{"formula": "pyrite-type platinum diarsenide", "xc": "rev-vdW-DF2", "calculated Eg (direct) [eV]": 0.81}
{"formula": "PtHg", "sg": "P4/mmm", "xc": "LAK", "formation energy per atom [eV per atom]": 0.2}
{"formula": "orthorhombic HgCl2 (mercuric chloride)", "sg": "Pnma, no. 62", "xc": "LDA", "unit-cell parameter a [angstrom]": 12.305, "lattice parameter b [angstrom]": 5.724, "unit cell dimension c [angstrom]": 4.161, "expt.": "a = 12.776, b = 5.986, c = 4.333 Å (on the paper's own axes)"}
{"formula": "spinel mercury chromium sulfide", "xc": "HSEsol", "highest Γ-point phonon frequency including LO-TO splitting [cm-1]": 398}
{"formula": "monoclinic B3 Ba6 Bi1 S12", "sg": "P21/c, no. 14", "xc": "HSE06", "formation energy per atom [eV per atom]": -1.6}
{"formula": "phenacite-type lithium tungstate", "xc": "PBE+D3", "volume [Å3/atom]": 14, "expt.": "volume 13.61 Å³/atom (diffraction)"}
{"formula": "tetragonal Ga3 Nb5", "sg": "I4/mcm, no. 140", "xc": "AM05", "volume [Å3/atom]": 16, "expt.": "volume 16.78 Å³/atom (diffraction)"}
{"formula": "orthorhombic germanium selenide", "xc": "RPBE", "remark": "it relaxed far from the starting structure", "calculated Eg (direct) [eV]": 1.63, "expt.": "smallest direct gap 1.15 eV (single crystal, room-temperature absorption)"}
{"formula": "alpha-bismuth oxide", "xc": "BEEF-vdW", "longitudinal sound speed [km s⁻¹]": 3.01, "transverse sound velocity [km s⁻¹]": 1.76, "Debye temperature (ΘD) [K]": 219, "expt.": "Debye temperature 316 K (α)"}
{"formula": "Ag2CrO4", "sg": "Pnma", "case": "on the r2SCAN structure", "xc": "G0W0@r²SCAN, plus r²SCAN's shift by spin-orbit coupling", "calculated Eg (direct) [eV]": 2.35}
{"formula": "cubic boron antimonide", "xc": "r²SCANh", "volume [Å3/atom]": 18}
{"formula": "NaCl-type sodium iodide", "xc": "r²SCAN0", "calculated bandgap [eV]": 5.8, "expt.": "band gap 5.8 eV"}
{"formula": "Ni (nickel)", "xc": "r²SCANh", "Debye temperature (ΘD) [K]": 514, "expt.": "Debye temperature 472 K (single crystal, from elastic constants, from low-temperature single-crystal elastic constants)"}
{"formula": "monoclinic Li2 O6 Te1 W1", "sg": "P21/c, no. 14", "xc": "HSE06", "unit-cell parameter a [angstrom]": 5.382, "lattice parameter b [angstrom]": 13.079, "unit cell dimension c [angstrom]": 8.512, "interaxial angle β [degrees]": 124.86}
{"formula": "cubic GdB6 (gadolinium hexaboride)", "sg": "Pm-3m, no. 221", "xc": "BEEF-vdW", "bulk modulus B0 [GPa]": 168, "expt.": "bulk modulus 190 GPa (single crystal, 298 K, X-ray compression)"}
{"formula": "cubic Laves phase LuFe2", "xc": "r²SCANh", "spin moment at the Lu site [Bohr magnetons]": 0.56, "spin moment at the Fe site [Bohr magnetons]": 2.83, "expt.": "ordered moment 1.7 μB (C15 cubic Laves, for Fe, neutron diffraction)"}